DFT results

- CrNbO₅ (space group Pbcm): r²SCAN+U+rVV10 (remark: the magnetic order is undecided) largest atomic moment 0.82 μB, magnetisation 0.15 T, lead of parallel spins over the best other order 0.0 meV per magnetic atom
- Nd₄Cu₅O₁₁ (space group C2/m): r²SCAN+U (remark: 4f moments left out) largest atomic moment 0.62 μB, magnetisation 0.00 T
- Cr₂ZnGe (space group Fm-3m): DFT (r2SCAN) largest atomic moment 3.42 μB, magnetisation 0.00 T, size of the spin polarisation at Fermi level 0.00 %, lead of parallel spins over the best other order -238 meV per magnetic atom
- CoSn₂O₆ (space group P2₁2₁2): r²SCAN+U+rVV10 largest atomic moment 0.99 μB, magnetisation 0.00 T, lead of parallel spins over the best other order -24 meV per magnetic atom
- Sr₂Bi₃RuO₁₂ (space group P-1): DFT (r2SCAN) largest atomic moment 1.41 μB, magnetisation 0.00 T, lead of parallel spins over the best other order -31 meV per magnetic atom
- Sr₃Co₂O₅Br₂ (space group C2): r²SCAN+U+rVV10 largest atomic moment 2.73 μB, magnetisation 0.00 T, lead of parallel spins over the best other order -165 meV per magnetic atom
- Na4Cu2NiF10 (space group P21): DFT (r2SCAN) largest atomic moment 1.68 μB, magnetisation 0.00 T
- α-quartz-type iron phosphate (space group P3₁21): r²SCAN+U largest atomic moment 3.86 μB, magnetisation 0.00 T, lead of parallel spins over the best other order -16 meV per magnetic atom [observed: FePO4 (Pnma): ordered moment 4.15 μB (for Fe, at 2 K, by neutron diffraction, on a powder)]
- La3Sm2ErTh5O17 (space group R3m): r²SCAN0 (remark: 4f moments left out) largest atomic moment 0.22 μB, magnetisation 0.05 T
- Ti₄V₇Al (space group P-3m1): DFT (r2SCAN) largest atomic moment 2.16 μB, magnetisation 0.02 T, size of the spin polarisation at Fermi level 7 %
- Y₈Si (space group C2/m): DFT (r2SCAN) largest atomic moment 0.30 μB, magnetisation 0.00 T, size of the spin polarisation at Fermi level 0.00 %, lead of parallel spins over the best other order -11 meV per magnetic atom
- Sc₅C₃As (space group Cmcm): DFT (r2SCAN) (remark: the magnetic order is undecided) largest atomic moment 0.17 μB, lead of parallel spins over the best other order -3 meV per magnetic atom
- TaFe2As3 (space group P21/m): r²SCAN+rVV10 largest atomic moment 2.39 μB, magnetisation 0.00 T, size of the spin polarisation at Fermi level 0.00 %, lead of parallel spins over the best other order -67 meV per magnetic atom
- Co₅Ga₄ (space group I4/mmm): DFT (r2SCAN) largest atomic moment 1.77 μB, magnetisation 0.31 T, size of the spin polarisation at Fermi level 48 %
- Sc₂Si (space group P4/mbm): DFT (r2SCAN) largest atomic moment 0.43 μB, magnetisation 0.00 T, size of the spin polarisation at Fermi level 0.00 %, lead of parallel spins over the best other order -9 meV per magnetic atom
- Ti₁₀FeSb₅ (space group I422): DFT (r2SCAN) largest atomic moment 2.51 μB, magnetisation 0.00 T, size of the spin polarisation at Fermi level 0.00 %, lead of parallel spins over the best other order -7 meV per magnetic atom
- FeInTh2AsO5 (space group P21/m): DFT (r2SCAN) largest atomic moment 2.93 μB, magnetisation 0.00 T, size of the spin polarisation at Fermi level 0.00 %, lead of parallel spins over the best other order -152 meV per magnetic atom
- BaLa₅Ir₃ (space group C2/m): DFT (r2SCAN) (remark: the magnetic order is undecided) largest atomic moment 0.09 μB, size of the spin polarisation at Fermi level 12 %
- Ca₂VO₄ (space group Pbca): hybrid DFT (HSE06) largest atomic moment 0.76 μB, magnetisation 0.00 T, lead of parallel spins over the best other order -40 meV per magnetic atom
- NiAl3SiN5 (space group R3m): DFT (r2SCAN) largest atomic moment 0.50 μB, magnetisation 0.00 T, size of the spin polarisation at Fermi level 0.00 %, lead of parallel spins over the best other order -21 meV per magnetic atom
- V₅Mn₂Zn₃ (space group Pm): DFT (r2SCAN) largest atomic moment 3.16 μB, magnetisation 0.00 T, size of the spin polarisation at Fermi level 0.00 %
- Mg₂ZrV₂O₆ (space group Pnma): r²SCAN+U largest atomic moment 2.11 μB, magnetisation 0.00 T, lead of parallel spins over the best other order -188 meV per magnetic atom
- TiCr2AlC2 (space group P63/mmc): DFT (r2SCAN) largest atomic moment 1.56 μB, magnetisation 0.00 T, size of the spin polarisation at Fermi level 0.00 %, lead of parallel spins over the best other order -38 meV per magnetic atom
- NiIn₂GeO₆ (space group R3): r²SCAN+U (remark: the magnetic order is undecided) largest atomic moment 1.70 μB, magnetisation 0.21 T, lead of parallel spins over the best other order 0.0 meV per magnetic atom
- Zr2VSi (space group Pbcm): DFT (r2SCAN) (remark: the magnetic order is undecided) largest atomic moment 0.41 μB, magnetisation 0.00 T, size of the spin polarisation at Fermi level 0.00 %, lead of parallel spins over the best other order -1 meV per magnetic atom
- CaCu₃MnTc₃O₁₂ (space group R-3): r²SCAN+U+rVV10 largest atomic moment 2.80 μB, magnetisation 0.17 T, size of the spin polarisation at Fermi level 100 %
- LiMn₂O₃ (space group C2/m): r²SCAN+U largest atomic moment 3.85 μB, magnetisation 0.00 T, size of the spin polarisation at Fermi level 0.00 %, lead of parallel spins over the best other order -35 meV per magnetic atom
- TiRuO₄ (space group I4₁/a): r²SCAN+U largest atomic moment 0.99 μB, magnetisation 0.00 T, lead of parallel spins over the best other order -152 meV per magnetic atom
- Mn₂VTe₅ (space group P1): r²SCAN+rVV10 largest atomic moment 3.95 μB, magnetisation 0.52 T, size of the spin polarisation at Fermi level 86 %, lead of parallel spins over the best other order 20 meV per magnetic atom
- Fe₃VO₇ (space group R3): r²SCAN+U largest atomic moment 3.85 μB, magnetisation 0.00 T, lead of parallel spins over the best other order -162 meV per magnetic atom
- Lu2MoFe3 (space group R-3m): DFT (r2SCAN) largest atomic moment 2.48 μB, magnetisation 0.00 T, size of the spin polarisation at Fermi level 0.00 %, lead of parallel spins over the best other order -125 meV per magnetic atom
- Tl₂NiGeO₅ (space group P2/m): r²SCAN+U (remark: the magnetic order is undecided) largest atomic moment 0.81 μB, magnetisation 0.00 T, size of the spin polarisation at Fermi level 0.00 %, lead of parallel spins over the best other order -4 meV per magnetic atom